compound, symmetry, system, lab value, theory, volume per atom [A^3/atom]
monoclinic LaYO2(O2), Cm, -, -, r2SCAN+rVV10, 14
gamma''-NbNi3, I4/mmm, -, volume 12.14 Å³/atom (diffraction), DFT (r2SCAN), 12
triclinic SrCrHf7O16, P1, -, -, PBE0, 12
tetragonal CaFe4B4, P4_2/n, -, -, DFT (r2SCAN), 11
USe2Cl2, C2/m, -, -, r2SCAN+rVV10, 28
orthorhombic Sc5Te2, Cmcm, -, -, DFT (r2SCAN), 23
orthorhombic Tl2TiO3, Pnma, -, -, DFT (r2SCAN), 16
tetragonal CoTaO4, I4_1md, no spin, -, r2SCAN+rVV10, 10
NaGaSiO4, Pna21, -, -, DFT (r2SCAN), 13
AuBe8Ge7As16, I-4, -, -, DFT (r2SCAN), 20
monoclinic Nb15C8As, Cm, -, -, DFT (r2SCAN), 14
Lu2Ir5B4, Fmmm, -, -, DFT (r2SCAN), 13
tetragonal TlLaTe4, P4/nbm, -, -, DFT (r2SCAN), 36
rock-salt scandium bismuthide, -, no spin, -, DFT (r2SCAN), 27
Ni3Pd2, R-3m, -, -, DFT (r2SCAN), 13
La11YIn8Ga12O48, F222, -, -, r2SCANh, 13
tetragonal Ni4FeS4, I-42m, -, -, DFT (r2SCAN), 15
rhombohedral Zr3TaSe8, R-3m, -, -, DFT (r2SCAN), 26
Sr2IrO5, Pnma, -, -, DFT (r2SCAN), 14
cubic MgTaOsIr, F-43m, -, -, DFT (r2SCAN), 15
orthorhombic BaGd2NiO5, Immm, -, volume 14.07 Å³/atom (diffraction), r2SCAN+U, 14
monoclinic WMn3B4, Pm, -, -, DFT (r2SCAN), 9
rhombohedral Bi14Te13S8, R3, -, -, HSE06+D3, 29
orthorhombic Ca3MgTe4, Cmmm, -, -, r2SCAN+rVV10, 30
B1 hafnium nitride, -, -, volume 11.53 Å³/atom (diffraction), DFT-PBEsol, 11
cubic actinium trihydride (AcH3), Fm-3m, -, -, optB86b-vdW, 12
tetragonal SnVO4, I4_1md, -, -, r2SCAN+U, 11
triclinic TlAl7Si16O40(O2)4, P1, -, -, r2SCAN+rVV10, 12
orthorhombic SrCd2Cl6, Pbcn, -, -, DFT (r2SCAN), 26
orthorhombic Al4AsP3, Amm2, -, -, r2SCAN+rVV10, 21
hexagonal Hf2BBi, P6_3/mmc, -, -, DFT-PBEsol, 19
orthorhombic Sr2Ge2Bi, Cmmm, -, -, DFT (r2SCAN), 29